Calculated properties

| formula | space group | system | experimental value | theory | remark | result |
|---|---|---|---|---|---|---|
| GdCu | Pm-3m | at 4 GPa | - | PBE | - | degree of spin polarisation around EF 4.15 %; maximum site-projected spin moment 6.811 μB |
| ordered Mg0.25Cd0.5Zn0.25Te | Cm, monoclinic | +3% shear, axes [100] and [010] | - | LDA | - | hole effective mass (harmonic mean over directions) 0.210 m_0; strain energy Es 1.097 meV per atom; τ_shear 0.372 GPa |
| matlockite-type BaFCl | P4/nmm | at 1 GPa | - | PBE | - | CBM effective mass 0.56 m_0 |
| ordered ZnS0.5Te0.5 | P-4m2, tetragonal | (110) biaxial strain, ε∥ = -2.25%, ε⊥ = 0 | unstrained ZnS0.5Te0.5 (alloy): band gap = 2.36 eV | PBE0@PBE | - | calculated energy band gap 2.53 eV |
| AlGa2ScO6 | R3, rhombohedral | - | - | HSE06 | - | calculated direct band gap 5.578 eV |
| hcp Al | P63/mmc | - | Al (Fm-3m): volume = 16.60 Å³/atom (diffraction) | PBEsol | - | cell volume per atom 16.3 Å³/atom |
| Pb3Ti2SnO9 | Cm | - | - | r²SCAN | - | cell volume per atom 13.0 Å³/atom |
| elpasolite ScNaCs2F6 | - | - | a = 8.853 Å (cubic, perovskite-related) | PBEsol | - | density ρ 4.377 g/cm^3; avg. NN distance rNN 2.280 angstrom; lattice constant a 8.791 angstrom; Sc-site bond length averaged over the 6 nearest neighbours 2.029 angstrom |
| ZnCoSiO4 | Imma, orthorhombic | (100) in-plane biaxial strain of -1% | - | LDA | - | maximum site-projected spin moment 2.560 μB |
| Ni4PtCoFe2 | Pmm2, orthorhombic | - | - | PBEsol | - | DOS within ~0.2 eV of EF 0.691 states/eV per atom; degree of spin polarisation around EF -52.17 %; maximum site-projected spin moment 2.877 μB |
| CdHgS2 | P-4m2 | - | - | r²SCAN | - | minimum optical phonon frequency ω_min at the Γ point (imaginary modes negative) 30.66 1/cm |
| sodium lanthanum titanate (NaLaTi2O6) | P4/mmm, tetragonal | -2.4% [010] uniaxial strain | - | PBEsol | - | cell volume per atom 11.5 Å³/atom |
| Pd3Co | Pm-3m, cubic | - | - | EAM (force field) | - | longitudinal wave velocity of the polycrystalline aggregate 5.051 km s⁻¹; transverse acoustic velocity vT in polycrystalline form 2.354 km s⁻¹; Debye characteristic temperature from elastic data 327.8 K |
| VLuB2O6 | R-3, rhombohedral | - | - | PBE+U | - | lattice constant a 4.805 angstrom; unit cell dimension c 15.53 angstrom |
| β-HCrO2 | Pmn2_1, orthorhombic | - | Cr2O3(H2O) (phase not stated): formation enthalpy = -360 kcal/mol (298 K) | r²SCAN | not the ground state | formation enthalpy -1.93 eV/atom |
| ordered ScIn0.5Ga0.5O3 | P-6m2, hexagonal | - | - | PBEsol | - | lattice constant a 3.408 angstrom; unit cell dimension c 11.85 angstrom; density ρ 5.161 g/cm^3; avg. NN distance rNN 2.029 angstrom |